| formula | space group | system | theory | remark | result | observed |
|---|---|---|---|---|---|---|
| CdO4Zn3 | Cm, #8 | - | PBE+D3 | - | hole mass (harmonic mean over directions) 0.263 m_e | - |
| Ba2SnZrO6 | P4/mmm | - | GGA-PBE | - | calculated band gap 2.43 eV | BaZr0.5Sn0.5O3 (alloy, Pm-3m): band gap = 4.2 eV (UV-vis diffuse reflectance at room temperature) |
| ReS4Sn | P2/m, #10 | - | r2SCAN+rVV10 | - | volume 20.3 Å³ per atom | - |
| Al3NbC4 | Cmmm | - | r²SCAN | - | energy of formation 0.12 eV per atom | - |
| BeBiLi | P4/nmm, #129 | - | WC | - | mean electron mass 0.30 electron masses | - |
| Ba2O6TiZr | P4/mmm, #123 | +2% uniaxial strain along [110] | PET-MAD-S 1.6 (machine-learned potential) | - | energy relative to the unstrained cell 4.299 meV/atom; uniaxial stress, positive in tension 4.862 GPa | - |
| Ta3Al | Pm-3n | - | PET-OMAD-S (machine-learned potential) | - | energy of formation -0.13 eV per atom | Ta3Al (phase not stated): formation enthalpy = -37.2 kJ/mol (298 K, Knudsen effusion mass spectrometry) |
| O2Ti | Fd-3m, #227 | +0.75% biaxial strain in the (001) plane | LDA | - | volume 23.8 Å³ per atom | unstrained O2Ti (P42/mnm): volume = 10.41 Å³/atom (diffraction) |
| AlCr2GaO6 | R3, #146 | - | r²SCAN | not the ground state | largest spin moment on one atom 2.862 μB | - |
| AsBiSr3 | Pm-3m, #221 | - | r²SCAN | - | lattice constant a 5.852 Å; density 4.531 g/cm³; mean distance to the nearest neighbour 3.168 Å; shortest distance from Sr to its first shell of neighbours 2.926 Å; longest distance from Sr to its first shell of neighbours 2.926 Å | - |
| Co3InO6 | R3, #146 | on the lattice of Ti3InO6 | GGA-PBEsol | - | calculated band gap 0.00 eV | - |
| Sr3Ti2SnO9 | P4/mmm | -1.2% uniaxial strain along [100] | GGA-PBE | - | lattice constant c 12.01 Å; density 5.404 g/cm³; mean distance to the nearest neighbour 2.134 Å; shortest distance from O to its first shell of neighbours 1.947 Å; longest distance from O to its first shell of neighbours 2.098 Å; mean transverse strain 0.285 % | - |
| As2GeSTe3 | - | 2D sheet, on the lattice of GeSb2STe3 | GGA-PBE | - | calculated smallest direct gap 0.218 eV | - |
| Ag2PdP2O7 | C2/c | -2% biaxial strain in the (010) plane | GGA-PBE | - | lattice constant a 16.16 Å; lattice constant b 5.892 Å; lattice constant c 8.451 Å; density 4.772 g/cm³; mean distance to the nearest neighbour 1.711 Å; shortest distance from O to its first shell of neighbours 1.510 Å | Ag2PdP2O7 (C2/c): a = 15.739, b = 5.718, c = 8.187 Å (single crystal, 293 K, single-crystal X-ray diffraction, on the paper's own axes) |
| CdSSeZn | R3m, #160 | +0.5% biaxial strain in the (0001) plane | GGA-PBEsol | - | calculated smallest direct gap 0.581 eV | Cd0.5Zn0.5S0.5Se0.5 (wurtzite, P63mc): band gap = 2.43 eV (film, 300 K, optical transmission) |
| Li2NiO4Zr | C2/m, #12 | - | GGA-PBE | - | hole mass (harmonic mean over directions) 1.404 m_e; largest spin moment on one atom 1.515 μB | - |